| formula | symmetry | system | method | remark | result | experiment |
|---|---|---|---|---|---|---|
| iron difluoride (FeF<sub>2</sub>) | P4<sub>2</sub>/mnm | - | DFT (PBEsol) | not the ground state; doubtful: differences from other cells or methods may come from unequal k-meshes, smearings or other settings | arithmetic mean of the Voigt and Reuss shear moduli 35.64 GPa; Young's modulus (Voigt–Reuss–Hill average) 96.69 GPa; single-crystal elastic constant C11 163.5 GPa; single-crystal elastic constant C12 131.4 GPa; single-crystal elastic constant C13 89.19 GPa; single-crystal elastic constant C33 114.6 GPa | C11 = 126.5 GPa (1.5 K), C12 = 98.72 GPa (1.5 K), C13 = 93 GPa (at 1.5 K), C33 = 173.2 GPa (298 K) |
| 15R-zinc(II) sulfide | - | (0001)-plane biaxial strain: -3%, cell clamped out of plane | DFT (LDA) | - | direction-averaged hole mass m<sub>h</sub> (harmonic mean) 0.387 m0 | unstrained ZnS (phase not stated): hole mass = 0.58 m_e |
| caesium sulphide (Cs<sub>2</sub>S) | P6<sub>3</sub>/mmc | - | PW91 | - | average volume per atom 38.9 A^3/atom | Cs2S (Pnma): volume = 39.93 Å³/atom (diffraction) |
| nickel (Ni) | - | - | DFT (PBEsol) | - | total magnetic moment per atom 0.67 Bohr magnetons per atom | saturation moment per atom = 0.6 μB (bulk) |